Formula; Space group; System; Theory; Remark; Result; experiment
gallium mononitride (GaN); -; -; revPBE+D3; -; highest zone-center phonon frequency with LO-TO splitting 720 cm⁻¹; zone-centre LO phonon = 741 cm⁻¹ (E1, Raman)
alpha-elemental tin; Fd3̄m; -; DFT-LDA; without LO-TO splitting; highest optical phonon frequency at Γ 185 cm⁻¹; Sn (diamond cubic (alpha-Sn), Fd-3m): highest zone-centre phonon = 198 cm⁻¹ (film, 300 K, Raman spectroscopy)
CsCl-type ScRh; -; -; DFT (r2SCAN); -; cohesive energy (E_c) 5.81 eV/atom; -
garnet-type Co₃Al₂Si₃O₁₂; -; -; vdW-DF-cx; in its own antiferromagnetic order; net magnetization 0.00 μB/atom; -
vanadyl molybdate (VMoO₅); P4/n; -; r²SCAN+D3; D3 may have made this false; E_form -2.31 eV/atom; -
chalcopyrite cadmium germanium diarsenide; -; based on the r²SCAN-rVV10 crystal structure; PBE0; -; calculated band gap E_g 1.07 eV; band gap = 0.57 eV
PbVO₂(SeO₃)F; Pbca; -; vdW-DF-cx; -; volume per atom 14.3 Å³ per atom; volume = 14.46 Å³/atom (293 K, diffraction)
alpha-caesium chloride; -; -; PBE+D3; -; bulk modulus B_0 17 GPa; bulk modulus = 18 GPa (cubic, polycrystal, 293 K)
diaspore (AlO(OH)); Pnma; -; PBE0; -; "elastic stiffness constant C33 257 GPa; elastic stiffness constant C44 99.1 GPa; elastic stiffness constant C66 130 GPa"; -
alpha-diarsenic tritelluride; -; -; rev-vdW-DF2; -; "elastic stiffness constant C33 46.9 GPa; elastic stiffness constant C44 42.1 GPa; elastic stiffness constant C66 15.3 GPa"; -
platinum diarsenide (PtAs₂); Pa3̄; -; DFT-LDA; -; calculated band gap E_g 0.25 eV; band gap = 0.5 eV
CsTmZnTe₃; Cmcm; -; rVV10; -; volume per atom 36.0 Å³ per atom; volume = 34.86 Å³/atom (153 K, diffraction)
Ag2GeS3; Cmc21; on the r2SCAN structure; CAM-B3LYP; -; calculated lowest direct bandgap 4.41 eV; smallest direct gap = 2.13 eV (powder, UV-vis diffuse reflectance)
magnesium monoxide (MgO); -; -; BEEF-vdW; -; "longitudinal sound velocity 9.43 km/s; shear-wave speed 5.86 km/s; Debye temperature T_D 895 K"; longitudinal speed of sound = 9.708 km/s (rock salt, 298 K, Hill average from single-crystal constants, ultrasonic pulse), transverse speed of sound = 6.051 km/s (rock salt, 298 K, Hill average of single-crystal elastic constants, ultrasonic pulse), Debye temperature = 945 K (300 K, from elastic constants)
chalcopyrite ZnSnP2; I-42d; -; HSE06, corrected for spin-orbit coupling; -; calculated lowest direct bandgap 1.66 eV; band gap = 1.45 eV (298 K)
NaCl-type potassium bromide; -; -; PET-OMat, Reuss's bound at 300 K, on a structure that the potential relaxed and DFT didn't; -; bulk modulus B_0 12 GPa; bulk modulus = 15.55 GPa (298 K, adiabatic)
NaMnF3; Pnma; -; DFT (PBEsol); -; E_form -2.44 eV/atom; -
Pb7O4(BO3)Br3; C2/c; -; vdW-DF3-opt2; -; "lattice constant a 16.238 Å; b-axis length 8.978 Å; length of lattice vector c 21.345 Å; β 97.07 deg"; -
cubic thallium manganese trichloride; -; -; BLYP; -; volume per atom 27.2 Å³ per atom; -
TiAl3-type TaPd₃; -; -; DFT (r2SCAN); -; net magnetization 0.00 μB/atom; -
L21 Pd₂TiIn; -; -; PBE+D3; -; volume per atom 16.1 Å³ per atom; -
C16 copper dialuminide; -; -; rev-vdW-DF2; -; bulk modulus B_0 99 GPa; bulk modulus = 113.4 GPa (4.2 K, ultrasonic pulse-echo)
palladium(II) iodate (Pd(IO₃)₂); Pbca; based on the r²SCAN-rVV10 crystal structure; HSE06 with spin-orbit coupling; -; calculated lowest direct bandgap 2.98 eV; -
L12 NbRh₃; -; -; PBE+D3; -; bulk modulus B_0 275 GPa; -
Zn₃P₂S₈; P4̄n2; r2SCAN-optimized structure; r²SCANh; -; calculated band gap E_g 3.38 eV; band gap = 3.12 eV (optical)
silver pyrovanadate (Ag₄V₂O₇); Pbca; -; r²SCAN0; -; calculated band gap E_g 3.86 eV; -
Ni2TiSn; Fm-3m; -; PBE+D3; -; lattice constant a 6.047 Å; a = 6.089 Å (AlCu2Mn type, powder)
powellite (calcium molybdenum oxide); -; r2SCAN-optimized structure; r²SCAN with its own U and V; -; calculated band gap E_g 4.60 eV; band gap = 4.76 eV (single crystal, optical absorption edge)
YCu₂; Imma; -; revPBE; -; volume per atom 18.6 Å³ per atom; volume = 18.07 Å³/atom (diffraction)
potassium triniobate (KNb₃O₈); Cmcm; -; RPBE; -; E_form -2.51 eV/atom; -
bismuth oxyselenide (Bi₂O₂Se); I4/mmm; -; r²SCAN+rVV10; -; cohesive energy (E_c) 3.81 eV/atom; -
Be2SiO4; R-3; -; AM05; -; "lattice constant a 12.520 Å; length of lattice vector c 8.270 Å"; a = 12.472, c = 8.252 Å (phenacite, 298 K, X-ray diffraction)